Computed values

W4CuAgGa2 in Pm | HSEsol | calculated Eg 0.00 eV
SrIn2O4 in Ama2, +1.5% biaxial strain in the (001) plane, other dimensions held | HSE06 hybrid DFT | calculated Eg 2.83 eV [measured: SrIn2O4 (Pnma): optical gap = 3.8 eV (from a Tauc plot, at an unstated temperature, by diffuse reflectance, on a powder)]